Computed values

crystal  symmetry  case  theory  result  observed
Mn3Ir  I4/mmm  (112) surface  r²SCAN  work function 4.65 eV  -
CuFeVO5  Pnnm  -  HSE  computed band gap 3.32 eV  -
TiNb3O6  R-3  -  r²SCAN+U  formation energy -2.84 eV per atom  -
Li7AsO2  Amm2  -  a learned potential, on a structure that the potential relaxed and DFT didn't  volume by a learned potential, on a structure that it relaxed and DFT didn't 11.59 Å³ per atom; formation energy by a learned potential, on a structure that it relaxed and DFT didn't -1.526 eV per atom; energy above rivals by a learned potential, on a structure that it relaxed and DFT didn't 60 meV per atom  -
PdF2  P21/c  NM calculation  r²SCAN  volume 14.5 Å³ per atom  PdF2 (P42/mnm): volume 13.87 Å³/atom (diffraction)
LaYSiS5  C2/c  -  r²SCAN+rVV10  computed band gap 2.67 eV  -
La2GeS  R-3m  -  r²SCAN+rVV10  formation energy -1.72 eV per atom  -
NiCoScF7  P-1  -  r²SCAN+U  computed band gap 3.54 eV  -
Ba2SrGe2  P21/c  -  r²SCAN  volume 35.8 Å³ per atom  -
TaVC2  R-3m  NM calculation  r²SCAN  bulk modulus 320 GPa  -
FePdPt2  P4/mmm  -  r²SCAN  shear modulus 84 GPa; Young's modulus 225 GPa  -
MnGeS3  P-4  -  r²SCAN+rVV10  formation energy -0.68 eV per atom  -
K2CuFe2(SH)S3  Aem2  -  r²SCAN  shear modulus 16 GPa; Young's modulus 42 GPa  -
GeTc2O6  P42/mnm  -  r²SCANh  volume 10.4 Å³ per atom  -
CuNbO3  P2  NM calculation  r²SCAN  volume 13.6 Å³ per atom  CuNbO3 (C2/m): volume 13.54 Å³/atom (diffraction)
CrPd5Ag4  R-3m  -  r²SCAN  volume 15.7 Å³ per atom  -
La5Ti3O12  P21/c  -  r²SCAN+U  density 6.17 g/cm³; energy above competing phases 97 meV/atom  -
Y2MoO5(O2)  Cc  -  r²SCAN+rVV10  density 5.14 g/cm³; energy above competing phases 112 meV/atom; cohesive energy 6.29 eV/atom  -
AgScS2  I41md  -  r²SCAN  density 4.58 g/cm³; energy above competing phases 47 meV/atom; cohesive energy 4.58 eV/atom  -
Sc2SbSe  Pmmn  (012) facet  r²SCAN  surface energy 0.91 J/m²  -
AgFe2OF5  Pmma  -  r²SCAN+U  volume 12.8 Å³ per atom  -
FeF5  I41md  -  r²SCAN+U  largest altermagnetic splitting 0.18 eV; mean altermagnetic splitting 0.021 eV; lead of the best altermagnetic order over the best other 3.7 meV per magnetic atom  -
ScNi2Pd4  Cmmm  (151) surface  r²SCAN  work function 4.43 eV  -
RuSiO4  Cmcm  -  r²SCAN  density 4.85 g/cm³; energy above competing phases 202 meV/atom; cohesive energy 5.63 eV/atom  -
chalcopyrite BeSiN2  -  -  diffusion Monte Carlo on cohesion (with LDA's fixed nodes)  cohesive energy by diffusion Monte Carlo 5.87 eV per atom  -
PtSb4Si4Te11  P1  -  r²SCAN+rVV10  computed band gap 0.06 eV  -
RbNdTa2O6  P1  -  r²SCAN  density 7.68 g/cm³; energy above competing phases 82 meV/atom; states at Fermi level 0.09 per eV per atom  -
TiTcO4  C2/m  -  r²SCAN  density 5.45 g/cm³; energy above competing phases 10 meV/atom; cohesive energy 6.20 eV/atom  -
Al3O4  C2/c  -  r²SCAN+rVV10  density 3.68 g/cm³; energy above competing phases 66 meV/atom; cohesive energy 6.38 eV/atom; states at Fermi level 0.03 per eV per atom  -
C40 CrSi2  P6222  -  r²SCAN  density 5.17 g/cm³; energy above competing phases 21 meV/atom; cohesive energy 4.52 eV/atom  density 4910 kg/m³ (C40)
InNbO3  Pca21  NM calculation  r²SCAN  volume 15.0 Å³ per atom  -
V2Cr2C3  R-3m  -  r²SCAN  largest atomic moment 1.42 μB; magnetisation 0.00 T; size of the spin polarisation at Fermi level 0.00 %; lead of parallel spins over the best other order -94 meV per magnetic atom  -